Calculated properties

DFT-PBEsol predicts that Ag3AsSe3 in R3c has a volume of 22.2 Å³ per atom. As measured, Ag3AsSe3 (R3c) has a volume of 23.06 Å³/atom (diffraction). DFT-PBE predicts that Co3Sn2S2 in R-3m (-1% isotropic strain within the (0001) plane) has a volume of 15.5 Å³ per atom. Experimentally, unstrained Co3Sn2S2 (R-3m) has a volume of 15.54 Å³/atom (diffraction). PET-OMat-S (machine-learned potential) predicts that RbVCrO6 in Imma (under 2 GPa) has a volume of 13.3 Å³ per atom. PBE+U predicts that Eu4Fe3C6 in R-3m has a volume of 14.4 Å³ per atom. DFT-r2SCAN gives LiMg in P-6m2 a volume of 21.5 Å³ per atom. DFT (LDA) gives Pt2Pd2GeSi3 in Pm a volume of 14.8 Å³ per atom. SevenNet-l3i5 (machine-learned potential) gives MnIr2NiAl4 in Cmmm a volume of 13.4 Å³ per atom. DFT-PBEsol gives SrCaO2 in P-6m2 a volume of 15.0 Å³ per atom. SevenNet-l3i5 (machine-learned potential) predicts that YAuOS in P3m1 has a volume of 23.5 Å³ per atom. SevenNet-l3i5 (machine-learned potential) gives Ru3CoNi4 in P2/m a volume of 12.0 Å³ per atom. MACE-MPA-0 (machine-learned potential) predicts that CuScO2 (copper scandium oxide) in P4/mmm has a volume of 10.6 Å³ per atom. Experiment gives CuScO2 (P63/mmc) a volume of 12.79 Å³/atom (250 K, diffraction). SevenNet-0 (machine-learned potential) gives BeAl in P-6m2 (under 8 GPa) a volume of 12.0 Å³ per atom. PET-MAD-S 1.6 (machine-learned potential) predicts that WTi3Si4 in Pmm2 (-1.5% uniaxial deformation along [001]) has a volume of 14.6 Å³ per atom. DFT-PBE predicts that K2CuSb in Cmcm (+1% isotropic strain within the (001) plane) has a volume of 33.8 Å³ per atom. MACE-MPA-0 (machine-learned potential) predicts that BeVN2 in P6_3/mmc has a volume of 7.6 Å³ per atom. rev-vdW-DF2 predicts that Pb2CGe in P-4m2 has a volume of 26.6 Å³ per atom. DFT-PBEsol gives MgZn in P-6m2 (-0.75% isotropic strain within the (0001) plane) a volume of 17.2 Å³ per atom. DFT-PBE predicts that Pt3Se4Te2 in C2/m (at 1.5 GPa) has a volume of 22.3 Å³ per atom. DFT-PBEsol gives BaSrTi2O6 (BST50) in Fm-3m (-1.5% uniaxial deformation along [111]) a volume of 12.1 Å³ per atom. DFT-PBE predicts that ScAlO3 in R3c has a volume of 10.0 Å³ per atom. As measured, ScAlO3 (Pnma) has a volume of 9.30 Å³/atom (283 K, diffraction). r²SCAN+rVV10 gives Hf2Ti3O10 in R-3m (under 15 GPa) a volume of 9.3 Å³ per atom. PET-OMat-S (machine-learned potential) gives FeAgSi2 in Pmn2_1 (under 6 GPa) a volume of 13.6 Å³ per atom. PET-OMat-S (machine-learned potential) predicts that SnGe3 in P-4m2 (+1% uniaxial deformation along [110]) has a volume of 27.1 Å³ per atom. MACE-MPA-0 (machine-learned potential) gives TiAl3C3 in P63/mmc a volume of 11.1 Å³ per atom. DFT-PBEsol predicts that HgMgSnSe2S2 in C2 has a volume of 26.7 Å³ per atom. Stillinger-Weber (force field) predicts that Cd4SSe3 in Cm has a volume of 26.9 Å³ per atom. MACE-MPA-0 (machine-learned potential) predicts that Si (silicon) in Pm-3m (under 2.5 GPa) has a volume of 15.6 Å³ per atom. Measurements on Si (Fd-3m) at ambient pressure find a volume of 20.02 Å³/atom (diffraction). DFT-PBEsol predicts that PtSi (platinum silicide) in Pnma (under 12 GPa) has a volume of 14.1 Å³ per atom. When PtSi (Pnma) at ambient pressure is measured, the volume is 14.79 Å³/atom (diffraction). PBE+D3(BJ) predicts that Mo3ReS8 in Pmm2 (-1% biaxial strain in the (010) plane) has a volume of 16.9 Å³ per atom. Stillinger-Weber (force field) gives Zn5S3Se2 in Cm a volume of 21.2 Å³ per atom. PBE+U gives schafarzikite-type NiSb2O4 a volume of 15.6 Å³ per atom. Experiment gives NiSb2O4 (P42/mbc) a volume of 14.79 Å³/atom (diffraction). DFT-PBEsol gives B1 scandium nitride a volume of 11.2 Å³ per atom. When ScN (Fm-3m) is measured, the volume is 11.46 Å³/atom (diffraction).